| formula | space group | system | measured | functional | remark | result |
|---|---|---|---|---|---|---|
| hexagonal SiO2 | No. 182 | (0001) in-plane biaxial strain of +2.4%, no out-of-plane cell relaxation | unstrained SiO2 (rutile (stishovite), P42/mnm): highest zone-centre phonon = 967 cm⁻¹ (Raman scattering) | non-SCC DFTB (tight binding) | without LO-TO splitting | top optical phonon 1232 cm⁻¹ |
| rhombohedral ordered Ge0.7Si0.3 | No. 160 | (11-20)-plane biaxial strain: +1% | - | SevenNet-l3i5 (machine-learned potential) | - | volume 22.9 Å³ per atom |
| PbSn3O8 | Cmmm | - | - | PBE | - | lattice constant a 6.899 Å; lattice constant b 6.924 Å; lattice constant c 6.580 Å; density 7.305 g/cm³; mean distance to the nearest neighbour 2.098 Å |
| cubic Al | No. 225 | - | volume = 16.41 Å³/atom (diffraction) | PET-OMAD-S (machine-learned potential) | - | volume 16.2 Å³ per atom |
| InB2P3 | Cmcm | - | - | rev-vdW-DF2 | - | volume 18.7 Å³ per atom |
| monoclinic molybdenum ruthenium platinum silicide MoRuPt4Si6 | No. 6 | sheared by +3.38% between the [010] and [001] axes | - | PET-OMat-S (machine-learned potential) | - | energy relative to the unstrained cell 5.787 meV/atom; shear stress 3.713 GPa |
| tetragonal calcium manganese oxide Ca4Mn3O10 | No. 139 | - | - | PBE+U | - | largest spin moment on one atom 2.940 μB |
| FePS4 | - | 2D form | - | PBE | - | electron affinity 4.91 eV |
| monoclinic aluminum scandium tantalum oxide AlScTa2O8 | No. 3 | +1% [001] uniaxial strain | - | SevenNet-l3i5 (machine-learned potential) | - | energy relative to the unstrained cell 0.835 meV/atom; uniaxial stress, positive in tension 2.405 GPa |
| tetragonal palladium nickel germanide PdNiGe | No. 129 | (001)-plane biaxial strain: +1.5% | unstrained PdNiGe (PbFCl type, P4/nmm): a = 3.595, c = 6.272 Å (X-ray diffraction), density = 9.74 g/cm³ (X-ray density, X-ray diffraction) | PBEsol | - | lattice constant a 3.640 Å; lattice constant c 6.132 Å; density 9.719 g/cm³; mean distance to the nearest neighbour 2.386 Å; shortest distance from Pd to its first shell of neighbours 2.437 Å; longest distance from Pd to its first shell of neighbours 3.110 Å |
| cubic RbPbBr3 | Pm-3m | - | - | PBEsol | - | volume 40.5 Å³ per atom |
| TiSiO4 | Pmma | - | - | PBE | doubtful | hole mass (harmonic mean over directions) 1.335 m_e |
| Ru4GeSi | P-6m2 | at 6 GPa | - | LDA | - | volume 12.8 Å³ per atom |
| tetragonal ordered Hf0.5Ti0.5N | No. 123 | - | - | LDA | - | density of states within about 0.4 eV of the Fermi level 0.360 states/eV per atom |
| trigonal Se | - | - | a = 4.36, c = 4.95 Å (298 K, crystalline), density = 4.82 g/cm³ (hexagonal-rhombohedral (grey, metallic)) | PBE+D3(BJ) | - | lattice constant a 4.058 Å; lattice constant c 5.138 Å; density 5.370 g/cm³; mean distance to the nearest neighbour 2.445 Å; shortest distance from Se to its first shell of neighbours 2.445 Å; longest distance from Se to its first shell of neighbours 2.445 Å |
| NiBr2 | R-3m | - | - | r2SCAN0 | - | net moment 0.67 μB per atom |